DFT results

1. Ru7Ni [Fm-3m, cubic]: GGA-PBEsol formation energy 0.16 eV/atom
2. TaSeS [R3m, rhombohedral], R3m-type order, 25% pairs of dissimilar atoms: DFT-LDA (remark: doubtful: it includes the strain energy of another functional's geometry) energy relative to the R3m order with 15% unlike pairs -10.70 meV/atom
3. YVO4 [I41/amd], -2% biaxial strain in the (100) plane: SCAN calculated band gap 3.42 eV [lab value: unstrained YVO4 (zircon, I41/amd): band gap = 3.8 eV (single crystal, optical absorption and reflectance)]
4. LuCu2O4 [I4_1/a, tetragonal], under uniaxial strain of -1% in the [001] direction: r²SCAN magnetic moment 0.14 μB/atom
5. MnCo2Pt9 [P4/mmm]: HSE03 magnetic moment 0.94 μB/atom
6. HfNb4 [C2/m, monoclinic]: PET-OMAD-S (machine-learned potential) volume 18.2 Å³/atom
7. V2Cu [P-3m1, trigonal]: PET-OMat-S (machine-learned potential) lowest optical phonon at the zone centre (negative if imaginary) 83.75 cm⁻¹
8. ReFe2Si3 [Cmmm]: GGA-PBEsol bulk modulus 190 GPa